Computed values

compound & symmetry & case & expt. & theory & remark & result \\
\hline
1T-niobium(IV) sulfide & - & Nb-site vanadium, 1 out of 9 & - & rVV10 & - & density of states within about 0.4 eV of the Fermi level 0.518 states/eV per atom; spin polarisation near the Fermi level 1.84 %; largest spin moment on one atom 1.340 μB \\
tetragonal LiNaTe(100) & P4/nmm & 6.7 Å thick & - & GGA-PBEsol & - & surface energy 0.4 J/m2 \\
Au4Si & I-42m & - & - & GGA-PBEsol & - & volume 18 Å³/atom \\
SrMgH4 & Cmc21 & K substituting for Sr, 25% K & - & AM05 & - & theoretical widest gap near the Fermi level 2.408 eV; theoretical gap between filled and empty levels 0.000 eV \\
monoclinic ordered Mg0.25Cd0.5Hg0.25Te & Pm & Mg-site Cu, 1 out of 4 & - & r²SCAN & doubtful & substitution energy 2.4 eV \\
Heusler AlCo2Nb & - & - & - & PBEsol+DMFT & - & largest lasting moment of a d shell in the paramagnet 0.548 μB; largest instantaneous moment of a d shell 1.707 μB \\
tetragonal Ag4BaLa3 & P4/mmm & neutral Ag vacancy, 32 atoms per supercell & - & r²SCAN & - & mean outward shift of the defect site's first shell of neighbours 0.006 Å; largest shift of a host atom 0.202 Å \\
monoclinic BiSbSnTe4 & P2/m & - & - & rVV10 & - & lowest optical phonon at the zone centre (negative if imaginary) 30.20 cm⁻¹ \\
BaAgSi & - & (11-20) film, about 11 Å thick (on the ordered crystal's own axes) & - & HSE & - & work function 3.2 eV \\
MoTe2 & P-6m2 & sheet, 3 layers & MoTe2 (P63/mmc): electron affinity = 4.14 eV (film, 5.6 nm, UPS valence edge combined with the Tauc gap) & HSE & doubtful & electron affinity 3.8 eV \\
tetragonal Ba2IrO4 & I4/mmm & Ir-site Sc, 1 out of 5 & - & DFT-LDA & - & density of states within about 0.4 eV of the Fermi level 0.404 states/eV per atom \\
hexagonal Co5Ge3(10-11) & P63/mcm & 5.6 Å thick & - & DFT-LDA & - & net magnetic moment 0.6 μB/atom \\
Ag3O4 (trisilver tetroxide) & - & film, in (010) orientation,, approx. thickness 9 Å, S instead of the outermost O & - & DFT-LDA & doubtful & work function 5.9 eV \\
tetragonal FeGeMn2 & P4/mmm & Mn-site Ti, 1 out of 16 & - & GGA-PBEsol & - & lattice constant a 3.637 Å; lattice constant c 3.557 Å; mean distance from the doped site to its 12 nearest neighbours 2.592 Å; change in volume per atom 1.156 % \\
tetragonal Cu2MgSe4Sn & I-4 & Sn-site Ga, 1 out of 4 & - & MACE-MPA-0 (machine-learned potential) & - & substitution energy -0.6 eV \\
monoclinic AlNb2Ru2 & C2/m & - & - & HSE & - & volume 16 Å³/atom \\
orthorhombic ordered Sc0.5In0.5N & Pmmm & neutral N vacancy (next to 6 In), 24-atom host supercell, chemical potentials taken from the elemental phases & - & DFT-LDA & doubtful: it includes the strain energy of another functional's geometry & formation energy 2.1 eV \\
monoclinic AlPt5 & C2/m & Pt-site Cu (site 2 of 3), 1 out of 30 & - & BEEF-vdW & doubtful: it includes the strain energy of another functional's geometry & substitution energy 0.0 eV \\
tetragonal BrCl5Cs2Ge & I4mm & - & - & MS1 & doubtful & hole mass (harmonic mean over directions) 1.903 m_e \\
tetragonal Al2CoMn2Ni2Pt & P-4m2 & neutral Mn on the Co site, 32-atom host supercell, chemical potentials taken from the elemental phases & - & GGA-PBEsol & doubtful & formation energy 0.5 eV \\
rhombohedral ordered Hg0.8Zn0.2Se0.4Te0.6(11-20) & R3m & 8.9 Å thick & - & GGA-PBEsol & - & ionization energy 5.1 eV \\
fluorite-type cobalt disilicide & Fm-3m & Si-site Ir, 1 out of 32 & - & HISS & - & density of states within about 0.4 eV of the Fermi level 0.242 states/eV per atom \\
tetragonal BaIr4Si4(001) & I4/m & 8.2 Å thick & - & r²SCAN & - & density of states within about 0.2 eV of the Fermi level 0.470 states/eV per atom \\
rhombohedral ordered InP0.75Sb0.25 & R3m & neutral P on the Sb site, 32-atom host supercell, chemical potentials taken from the elemental phases & - & GGA-PBEsol & - & formation energy -0.5 eV \\
trigonal Ba2O2SeTeZn2(11-20) & P3m1 & 6.3 Å thick & - & HSE & - & electron affinity 1.9 eV \\
monoclinic La4Pd2Sn5(110) & C2/m & 8.6 Å thick & - & r²SCAN & - & work function 3.8 eV \\
BaCaPt & P4/nmm & (001) surface, 16.1 Å film & - & HSE & - & theoretical band gap 0.0 eV \\
trigonal AgMg6Pt2(10-10) & P-3m1 & 4.0 Å thick & - & HSE & - & work function 3.1 eV \\
triclinic Au2Cu13(010) & P-1 & 10.8 Å thick & - & r²SCAN & - & mean distance to the nearest neighbour 2.482 Å; distance between the film's outermost nuclei 10.32 Å; shortest distance between two atoms 2.405 Å \\
rhombohedral CuNi3PdSc & R3m & - & - & PET-OMat-S (machine-learned potential) & - & formation energy -0.4 eV/atom \\
monoclinic HfMo2Nb6 & C2/m & - & - & r²SCAN & - & lattice constant a 10.51 Å; lattice constant b 3.265 Å; lattice constant c 9.972 Å; density 9.607 g/cm³; mean distance to the nearest neighbour 2.769 Å; β of the conventional cell 110.3 ° \\
rock salt gallium monotelluride & Fm-3m & Te-site I, 1 out of 16 & - & GGA-PBEsol & - & lattice constant a 5.826 Å; mean distance from the doped site to its 6 nearest neighbours 3.014 Å; change in volume per atom 1.052 % \\